Calculated properties

F8PdZn2 [C2/m, #12] was studied in HSE06 hybrid DFT, where its theoretical min. direct gap equals 3.83 eV and its theoretical E_g^SOC equals 3.72 eV.
Within HSE06 hybrid DFT, Cl4CoZn [C2221, #20] is found to have a theoretical min. direct gap of 4.63 eV.
Within HSE06 hybrid DFT, ordered CeI1.5Cl1.5 [P-6, #174] is found to have a theoretical min. direct gap of 3.67 eV.
Within r2SCAN meta-GGA, CuK2MnS4 [Fddd, #70] is found to have a theoretical min. direct gap of 0.64 eV.
ordered Hg0.5Zn0.5S2C2N2 [I-4, #82] was studied in HSE06 hybrid DFT, where its theoretical min. direct gap equals 3.94 eV, its theoretical E_g^SOC equals 3.64 eV and its theoretical direct gap E_g,dir with spin-orbit coupling included equals 3.94 eV.
Within HSE06 hybrid DFT, Br8CeCsZn2 [R-3, #148] is found to have a theoretical min. direct gap of 4.22 eV.
Ba3Nb2O9Sr [P-3m1, #164] was studied in GW (G0W0@r2SCAN), where its theoretical min. direct gap equals 4.95 eV, its Z_VBM equals 0.75, its Z_CBM equals 0.80, its theoretical E_g^SOC equals 4.90 eV and its theoretical direct gap E_g,dir with spin-orbit coupling included equals 4.94 eV.
B2Na2O10TeYb2 [P21/c, #14] was studied in HSE06 hybrid DFT, where its theoretical min. direct gap equals 4.86 eV.
Within HSE06 hybrid DFT, Ba2ScGaS5 [Cmc21] is found to have a theoretical min. direct gap of 2.88 eV and a theoretical E_g^SOC of 2.80 eV.
stannite-type CdCu2SiTe4 was studied in HSE06 hybrid DFT, where its theoretical min. direct gap equals 1.32 eV, its theoretical E_g^SOC equals 1.07 eV and its theoretical direct gap E_g,dir with spin-orbit coupling included equals 1.10 eV.
Within HSE06 hybrid DFT, I12RuTb7 [R-3, #148] (remark: 4f levels left out) is found to have a theoretical min. direct gap of 0.24 eV.
barium zirconate (BaZrO3) [Imma, #74] was studied in HSE06 hybrid DFT, where its theoretical min. direct gap equals 4.70 eV and its theoretical E_g^SOC equals 4.67 eV. In the lab, BaZrO3 (cubic perovskite, Pm-3m) shows a smallest direct gap of 4.86 eV (UV-visible transmittance) and a band gap of 5.3 eV.